DFT results

| Crystal | Space group | measured | Functional | E_form [eV atom⁻¹] |
|---|---|---|---|---|
| ZrNbHgC | P-3m1 | - | r2SCAN meta-GGA | -0.6 |
| Li2MoBr6 | R-3 | - | r2SCAN+U+rVV10 | -1.1 |
| Sn3Mg2O8 | P63mc | - | r2SCAN+U | -2.2 |
| B20 nickel monosilicide | - | NiSi (Pnma): formation enthalpy = -86.3 kJ/mol | r2SCAN meta-GGA | -0.4 |